Simulation summary

We ran MGGAC on Hf2Zr2Se4Te3S (space group Cm) (remark: doubtful: so small a gap may close between the k-points) and found that its calculated energy band gap is 0.02 eV.
We ran r2SCAN on the (10-11) face of rhombohedral Pd4Ag (space group #166) (thickness t = 9.5 Å) and found that its calculated energy band gap is 0.00 eV.
We ran WC on the (10-11) face of D024 ZrPd3 (thickness t = 9.7 Å) and found that its calculated energy band gap is 0.00 eV.
We ran HSEsol on tetragonal Ti2Mn2Co2SnGe (space group #115) and found that its calculated energy band gap is 1.02 eV.
We ran LDA on the (110) surface of K2GeF6 (space group Fm-3m) (11.6 Å film) and found that its calculated energy band gap is 6.08 eV.
When a sheet of PuOI (space group P4/nmm) (2 layers) is calculated with rev-vdW-DF2+SOC (remark: doubtful), the calculated energy band gap is 0.00 eV.
We ran HSE06 on the (100) face of tetragonal SrAu4ZnIn (space group #119) (thickness t = 7.1 Å) and found that its calculated energy band gap is 0.00 eV.
We ran r²SCAN+SOC on the (110) face of monoclinic MoPAs (space group #12) (thickness t = 11.8 Å) and found that its calculated energy band gap is 0.00 eV.
We ran HISS on orthorhombic V2Rh3 (space group #71) and found that its calculated energy band gap is 0.00 eV.
We ran r2SCAN on the (110) face of cubic TaOsSb (space group #216) (thickness t = 10.9 Å) and found that its calculated energy band gap is 0.00 eV.
We ran r²SCAN+rVV10 on monoclinic ordered Cd0.6Zn0.4Te (space group #8) and found that its calculated energy band gap is 1.25 eV. Experimentally, Cd0.6Zn0.4Te (alloy, F-43m) has a band gap of 1.84 eV (film, 4.5 K, exciton photoluminescence plus binding energy).
When monoclinic Al2Ga4SeS5 (space group #8) is calculated with PBE0-1/3, the calculated energy band gap is 3.54 eV.
We ran HSE06 on a (110)-oriented film of Mg4AgIn5 (approximately 9 Å thick, with Ga on the outermost In sites) and found that its calculated energy band gap is 0.00 eV.
When the (010) face of monoclinic LaCoC2 (space group #9) (thickness t = 8.1 Å) is calculated with PBEsol (remark: doubtful: the gap is so narrow that the bands may be crossed or inverted), the calculated energy band gap is 0.03 eV.
We ran HSE06 on orthorhombic CaHf2Ir2 (space group #69) and found that its calculated energy band gap is 0.00 eV.
When a (110)-oriented film of ScPt (approximately 14 Å thick, with Ni on the outermost Pt sites) is calculated with HSE06, the calculated energy band gap is 0.00 eV.
When the (100) face of orthorhombic SrIn5 (space group #65) (thickness t = 9.4 Å) is calculated with HISS, the calculated energy band gap is 0.00 eV.
When LaAgF4 (space group P4/mmm) is calculated with HISS, the calculated energy band gap is 5.85 eV.
When the (110) face of tetragonal Cd2SPo (space group #122) (thickness t = 4.4 Å) is calculated with HSEsol, the calculated energy band gap is 2.60 eV.
We ran HSE06 on trigonal LaYSn2Sb2O12 (space group #157) and found that its calculated energy band gap is 3.58 eV.
When the (110) surface of RuPt (space group P4/mmm) (5.7 Å film) is calculated with WC+SOC, the calculated energy band gap is 0.00 eV.
We ran v2-sregTM on hexagonal HfNiAl (space group #189) and found that its calculated energy band gap is 0.00 eV.
When the (110) face of tetragonal MoP (space group #109) (thickness t = 5.6 Å) is calculated with r2SCAN, the calculated energy band gap is 0.00 eV. In experiments on bulk MoP (P-6m2), the band gap is 0 eV (a metal, no gap).
We ran optPBE-vdW on the (101) face of tetragonal Mo4BSi (space group #124) (thickness t = 7.4 Å) and found that its calculated energy band gap is 0.00 eV.